Computed values

Calculations on a sheet of Hf2SSe3 (space group Pm) (2 layers) with r2SCAN+D3(BJ) yield a mean distance to the closest neighbouring atom of 2.599 angstrom, a vertical distance between the top and bottom atoms of 9.322 angstrom and a mean interlayer spacing ⟨d⟩ of 6.170 angstrom.
With HSE06@PBE, we obtain for the (110) KNaSe surface (space group F-43m) (5.2 Å thick) an E_vac − E_CBM of 1.5 eV.
With r²SCAN, we obtain for a neutral missing magnesium atom (4-fold site) in Mg2Sn3O8 (space group P6_3mc) (26-site supercell, all Δμ = 0 relative to the elemental phases) a defect formation energy of 9.1 eV.
With PBE, we obtain for the (11-20) surface of MgSiN2 (space group P3m1) (4.7 Å film) a computed Eg (direct) of 1.531 eV. Measurements on MgSiN2 (Pna21) find a smallest direct gap of 6.35 eV (film, optical transmittance).
Calculations on a neutral missing carbon atom in CaC2-type lanthanum carbide (24-site supercell, μ_La at the La-rich limit) with MACE-MPA-0 (machine-learned potential) yield a defect formation energy of 1.2 eV.
With SevenNet-l3i5 (machine-learned potential), we obtain for tantalum on the niobium site in NbW2CN2 (space group P3m1) (on 1 of 4 sublattice sites) a substitution energy E_sub of -0.1 eV.
Calculations on SnGeSi10 (space group Pm) with PET-MAD-S 1.6 (machine-learned potential) yield a polycrystalline longitudinal sound velocity of 6.938 km s⁻¹, an aggregate shear-wave velocity VS of 4.036 km s⁻¹ and a Debye temperature derived from elastic moduli of 480.1 K.
Calculations on TaNbVN3 (space group P3) with PBE yield an electronic DOS in a window of about ±0.4 eV centered on the Fermi energy of 0.208 states/eV per atom.
With HSE06@PBE, we obtain for a neutral missing zirconium atom in calcium zirconium trioxide (space group P3m1) (30-atom supercell, +2% in-plane biaxial strain, (0001)-oriented in the ordered crystal's frame) a computed widest DOS gap near the Fermi level EF of 2.724 eV, a computed occupied-unoccupied gap of 1.953 eV, a net μ_spin per cell of 2 Bohr magnetons and a highest spin magnetic moment among all atomic sites of 0.492 Bohr magnetons.
With rSCAN, we obtain for TiTaAl6 (space group Cmmm) an electronic DOS in a window of about ±0.4 eV centered on the Fermi energy of 0.290 states/eV per atom.
With r²SCAN, we obtain for the (001) WGeSi surface (space group Cmcm) (11.5 Å thick) (remark: doubtful: it includes the strain energy of another functional's geometry) a surface energy γ of 2.1 J m-2.
With PBE0@PBE, we obtain for a 2D slab of WSTe (space group R3m) (layer count 2) (remark: doubtful) an E_vac − E_CBM of 2.5 eV.
With PET-OMat-S (machine-learned potential), we obtain for scheelite-type BaWO4 (space group I41/a) a K0 of 54 GPa. In experiments on it, the bulk modulus is 52 GPa (scheelite, 300 K, powder x-ray diffraction under pressure).
Calculations on Ni3PdGeSi3 (space group Pm) with PBEsol yield a formation enthalpy of -0.5 eV/atom.
Calculations on Sb4Se2STe3 (space group Cm) with PBEsol yield a computed bandgap energy of 0.0 eV.
With PBE, we obtain for the (001) CrGeTe2 surface (space group Pnnm) (4.1 Å thick) a work function of 4.3 eV.
Calculations on the (010) ordered Mg0.25Cd0.25Zn0.5O surface (space group Amm2) (7.9 Å thick) with LDA yield a work function of 5.8 eV.
With PBE+D3(BJ), we obtain for a 2D slab of Cu3Bi2 (space group P-3m1) (layer count 2) (remark: doubtful) an electronic DOS in a window of about ±0.2 eV centered on the Fermi energy of 0.396 states/eV per atom.
With PET-OMat-S (machine-learned potential), we obtain for the (11-20) surface of SrAlSnH (space group P3m1) (4.5 Å film) a surface energy γ of 0.7 J m-2.
Calculations on a 2D slab of Ti2S2Se (space group P-3m1) (layer count 2) with PBE+D3(BJ) yield a mean distance to the closest neighbouring atom of 2.335 angstrom, a vertical distance between the top and bottom atoms of 16.39 angstrom and a mean interlayer spacing ⟨d⟩ of 9.644 angstrom.
Calculations on Se substituting for S in β-HgS (space group F-43m) (1 in 16) with PBEsol yield a cell length a of 5.904 angstrom, a ⟨d⟩ from the doped site to its 4 NNs of 2.644 angstrom and a change in cell volume per atom of 0.789 %.
With PBE+D3(BJ), we obtain for ZrSn3Se2S6 (space group C2/m) a harmonic average of the effective mass of holes over crystal directions of 0.376 m₀ and a mixing energy relative to ZrSn3Se8 and ZrSn3S8 in the P-3m1 structure of 7.334 meV per atom.
Calculations on M'-yttrium orthotantalate (space group P2/c) with r²SCAN yield a computed widest DOS gap near the Fermi level EF of 4.541 eV and a computed occupied-unoccupied gap of 4.541 eV. Experimentally, it has a band gap of 5.1 eV (powder, absorption edge and luminescence excitation).
With optB88-vdW, we obtain for the (110) surface of GeSiO4 (space group C2221) (10.2 Å film) an E_vac − E_CBM of 4.7 eV.
Calculations on a (10-10)-oriented surface of hexagonal diamond (carbon) (film thickness: 4.3 Å, termination: H) with PBEsol yield a surface energy referenced to the bulk and molecular H2 of -0.644 J m-2.
With HSE06, we obtain for GeSb2STe3 (space group R3m) (remark: doubtful: the step to a band edge, which was taken from another method's bands, may not hold here) a computed Eg (direct) of 0.231 eV.
With AM05, we obtain for the (11-20) YInTeSe surface (space group R3m) (8.4 Å thick) an ionization energy of 3.9 eV.
Calculations on a sheet of PtAsBr (space group P3m1) (1 layer) with PBE+D3(BJ) yield a cleavage energy of 0.4 J m-2.
With PBEsol, we obtain for the (110) NiFe surface (space group P4/mmm) (6.9 Å thick) a surface energy γ of 2.7 J m-2.
Calculations on Al2Si2O7 (space group C2/c) with PBE (remark: doubtful: it includes the strain energy of another functional's geometry) yield a formation enthalpy of -2.8 eV/atom. As measured, Al2Si2O7 (metakaolinite) has a formation enthalpy of -792.7 kcal/mol (298 K).
With Tersoff (force field), we obtain for Si9C (space group Imm2) a volume per atom of 18 Å³/atom.
With PBEsol, we obtain for a neutral Pb vacancy (next to 4 Ge) in Pb3Ge2Si (space group P3m1) (24-atom cell) an electronic DOS in a window of about ±0.4 eV centered on the Fermi energy of 0.311 states/eV per atom.